Computed values

2H delafossite copper gallium oxide, -1% biaxial strain in the (0001) plane; PET-OMAD-S (machine-learned potential); volume per atom: 10.7 Å3/atom [measured: unstrained CuGaO2 (R-3m): volume = 11.32 Å³/atom (diffraction)]
WMoSe4 (space group P-6m2); LDA; m_e*: 0.47 mₑ
TaSiCSn (space group P3m1), at 15 GPa; CHGNet 0.3.0 (machine-learned potential); volume per atom: 15.5 Å3/atom
β-erbium dihydride (space group No. 225); r²SCAN; total magnetic moment per atom: 0.86 μ_B/atom
NaSbSTe (space group No. 25); rVV10; average DOS within approximately ±0.4 eV of the Fermi level: 0.237 states/eV per atom
NbRuB (space group No. 189), -1.5% uniaxial strain along [11-20]; PBE (remark: doubtful); ΔE vs. the undeformed cell: 3.036 meV/atom
Mo2S3Se (space group P3m1), +0.5% uniaxial strain along [11-20]; PBE+D3(BJ); lowest optical phonon frequency at Γ (imaginary shown as negative): 35.04 1/cm; ⟨ε_∞⟩: 13.30; static refractive index n(0) averaged over directions: 3.647
GeC₅ (space group No. 156), +1.2% biaxial strain in the (0001) plane; r²SCAN; volume per atom: 7.9 Å3/atom
Hg₆SSe₅ (space group No. 8); r²SCAN; density: 7.759 g/cm³; nearest-neighbor distance averaged over all atoms: 2.638 Å; cell length a: 22.59 Å; cell parameter along the b axis: 4.349 Å; c lattice constant: 7.531 Å; ∠(a, c) of the conventional cell: 109.4 deg
LiLaCdP₂ (space group No. 47); PET-OMat-S (machine-learned potential); volume per atom: 20.2 Å3/atom
CdInGaTe₄ (space group No. 16); r²SCAN; directional harmonic mean hole mass ⟨1/m_h*⟩⁻¹: 0.269 mₑ
YSc₂InN₄ (space group No. 10), +4.5% shear strain between [100] and [010]; PBEsol; lowest optical phonon frequency at Γ (imaginary shown as negative): 110.2 1/cm
CaAg (space group No. 63); r²SCAN; cell length a: 4.086 Å; cell parameter along the b axis: 11.32 Å; c lattice constant: 4.645 Å; density: 4.573 g/cm³; nearest-neighbor distance averaged over all atoms: 3.016 Å [measured: a = 4.052, b = 11.447, c = 4.644 Å (single crystal, single-crystal X-ray diffraction, on the paper's own axes)]
AgBiCl4, sheet, on the lattice of NaBiCl4; PW91; ionization potential (IP): 6.51 eV
AsTaSe4, sheet; r²SCAN (remark: doubtful); ionization potential (IP): 5.50 eV
ZrMoN₂ (space group No. 166); PBE; average DOS within approximately ±0.2 eV of the Fermi level: 0.533 states/eV per atom; avg. Fermi velocity v_F: 4.810 10⁵ m/s
ScGaO₃ (space group No. 62); PBEsol; E_f: -2.76 eV per atom
PdAuSn₈ (space group No. 21); r²SCAN; average DOS within approximately ±0.2 eV of the Fermi level: 0.362 states/eV per atom
GeSi₅C₂ (space group No. 160), -1% biaxial strain in the (0001) plane; GFN1-xTB (tight binding) (remark: doubtful: it relaxed to a cell whose proportions differ from the given one's by over 8%); theoretical bandgap energy: 0.00 eV
HfTi₃O₈ (space group No. 8), -1.5% biaxial strain in the (100) plane; PBE; maximum first-shell bond length around hafnium: 2.317 Å; strain along the (100) plane normal: 1.498 %
ZrSnSe₄ (space group No. 10), +3% biaxial strain in the (100) plane, other dimensions held; r²SCAN (remark: doubtful: the k-mesh, or the interpolation on it, may be too coarse); average DOS within approximately ±0.2 eV of the Fermi level: 0.175 states/eV per atom
HgZnSeTe (space group No. 160); PBE; E_f: -0.15 eV per atom
MoSSe, sheet, -1% biaxial strain in its plane; r²SCAN (remark: without LO-TO splitting); highest-frequency Γ mode without LO–TO splitting: 429 1/cm
C15 TaV2 (space group Fd-3m), on the lattice of HfV2; rVV10; average DOS within approximately ±0.2 eV of the Fermi level: 1.459 states/eV per atom
Ag₅CrNi₄O₁₀ (space group No. 2); PBE+U; maximum atom-resolved spin moment: 3.040 Bohr magnetons
CdCrO₃ (space group No. 62); r²SCAN; maximum atom-resolved spin moment: 2.010 Bohr magnetons
AuBr (space group I41/amd), at 6 GPa; PBE; cell length a: 6.548 Å; density: 9.366 g/cm³; volume change: -24.77 % [measured: AuBr (I41/amd) at ambient pressure: a = 6.94, c = 9.252 Å (diffraction); AuBr (tetragonal) at ambient pressure: density = 8.2 g/cm³ (298 K)]
GeCTe₄ (space group No. 9); r2SCANh; theoretical bandgap energy: 0.91 eV
In2CO (space group R-3m), -1.6% uniaxial strain along [0001]; PBE; average DOS within approximately ±0.2 eV of the Fermi level: 0.191 states/eV per atom; avg. Fermi velocity v_F: 4.782 10⁵ m/s; ΔE vs. the undeformed cell: 2.190 meV/atom; tension-positive uniaxial stress: -3.079 GPa
TiVO₄ (space group No. 119), -2% biaxial strain in the (110) plane; PBEsol+U; average DOS within approximately ±0.2 eV of the Fermi level: 0.476 states/eV per atom; degree of spin polarisation around E_F: 100 %; maximum atom-resolved spin moment: 1.097 Bohr magnetons
H₁₂CuSnN₂O₆ (space group No. 2); PBEsol+D3(BJ); total magnetic moment per atom: 0.05 μ_B/atom
SnGe2O6 (space group C222); PBEsol; cell length a: 5.493 Å; cell parameter along the b axis: 9.797 Å; c lattice constant: 6.124 Å; density: 3.627 g/cm³; nearest-neighbor distance averaged over all atoms: 1.760 Å